Calculations on tetragonal GdRh2Si2 (space group I4/mmm, tetragonal) with r2SCAN+D4 yield an atomic volume of 16.3 Å³/atom.

Calculations on ilmenite cobalt titanate with vdW-DF3-opt2 (remark: the same as without the splitting, since it is a metal in vdW-DF3-opt2) yield a highest phonon frequency as q → 0 including the nonanalytic term of 646 cm⁻¹.

Calculations on monoclinic WAl4 (space group Cm, monoclinic) with RPBE yield an atomic volume of 16.5 Å³/atom.

Calculations on orthorhombic cadmium orthosilicate (Cd2SiO4) (space group Fddd, orthorhombic) with AM05 yield an atomic volume of 12.6 Å³/atom.

With LAK, we obtain for tetragonal thallium monoselenide a longitudinal sound speed of 2.28 km/s, a transverse elastic wave velocity of 1.19 km/s and a Debye temperature of 122 K. Experimentally, it has a Debye temperature of 180 K (tetragonal).

With BEEF-vdW, we obtain for delafossite LaCuO2 (space group R-3m) a formation energy from the elements of -2.38 eV atom⁻¹.

With vdW-DF2, we obtain for filled skutterudite CaFe4Sb12 a cell parameter a of 9.579 angstrom. In experiments on CaFe4Sb12 (Im-3), a = 9.156 Å (powder X-ray diffraction).

Calculations on tetragonal ErAu2 (space group I4/mmm, tetragonal) with r2SCAN+D3 yield a formation energy from the elements of -0.96 eV atom⁻¹.

With PBE0, we obtain for orthoferrite ytterbium ferrite a formation energy from the elements of -2.60 eV atom⁻¹.

Calculations on AlVTe2O8 (space group P21/c) with rev-vdW-DF2 yield a computed direct band gap of 2.57 eV. As measured, it has a band gap of 2.9 eV (UV-vis diffuse reflectance).

Calculations on Cs2CuNbSe4 (space group Fddd) with GGA-PBEsol yield an atomic volume of 32.5 Å³/atom. Measurements on it find a volume of 33.39 Å³/atom (293 K, diffraction).

Calculations on γ-Si3N4 (space group Fd-3m) with OFR2 yield an atomic volume of 8.3 Å³/atom. When Si3N4 (P63/m) is measured, the volume is 10.42 Å³/atom (diffraction).

With r2SCAN0, we obtain for monoclinic europium phosphate a C33 of 210 GPa, a C44 of 63.4 GPa and a C66 of 59.0 GPa.

Calculations on tetragonal Nd4InSbS9 (space group P43212, tetragonal) with PBE0 yield a formation energy from the elements of -1.75 eV atom⁻¹.

Calculations on o-LuFeO3 with GGA-PBEsol yield a m_spin(Fe) of 3.42 μ_B. Experiment gives LuFeO3 (P63cm) an ordered moment of 2.84 μB (for Fe, at 6 K, by neutron diffraction, on a bulk sol-gel sample).

Calculations on perovskite potassium cobalt fluoride with GGA-PBE (remark: the highest of several) yield a zone-centre longitudinal optic mode frequency of 460 cm⁻¹.

With revPBE, we obtain for B2 thallium bromide a B0 of 14 GPa. As measured, TlBr (Pm-3m) has a bulk modulus of 22.4 GPa (adiabatic).

Calculations on WCl4 (space group C2/m) with optB88-vdW yield a cell parameter a of 11.754 angstrom, a length of lattice vector b of 6.481 angstrom, a c lattice constant of 8.147 angstrom and a unit-cell angle β of 131.39 deg. In experiments on it, a = 11.782, b = 6.475, c = 8.062 Å (single crystal, single-crystal X-ray diffraction, on the paper's own axes).

Calculations on cubic BAs (space group F-43m) with optB88-vdW yield a long-wavelength transverse optical (TO) phonon frequency of 674 cm⁻¹. Measurements on BAs (F-43m) find a zone-centre TO phonon of 704 cm⁻¹ (zincblende, 11B-dominated mode in natural-isotope BAs, no LO-TO splitting observed, Raman spectroscopy).

With G₀W₀@r2SCAN+U with spin-orbit coupling, we obtain for cubic mercury chromium sulfide (HgCr2S4) (space group Fd-3m, cubic) (structure from r2SCAN relaxation) a computed VBM–CBM gap of 1.27 eV. Experimentally, it has an optical gap of 1.4 eV (optical absorption edge).

With GGA-PBE, we obtain for Nb5Si3 (space group I4/mcm) an atomic volume of 16.2 Å³/atom. Measurements on it find a volume of 16.03 Å³/atom (diffraction).

With RPBE, we obtain for rock-salt KCl (space group Fm-3m) a long-wavelength transverse optical (TO) phonon frequency of 105 cm⁻¹. Experimentally, it has a zone-centre TO phonon of 143 cm⁻¹ (table mostly at 300 K).

With DD-r2SCANH, we obtain for orthorhombic CsTbCdSe3 (space group Cmcm, orthorhombic) (using the r2SCAN-rVV10 relaxed structure) (remark: 4f levels left out) a computed VBM–CBM gap of 3.73 eV. When it is measured, the band gap is 2.67 eV (single crystal, (010) face).

Calculations on Zr2Ag (space group I4/mmm) with vdW-DF3-opt2 yield a formation energy from the elements of -0.13 eV atom⁻¹.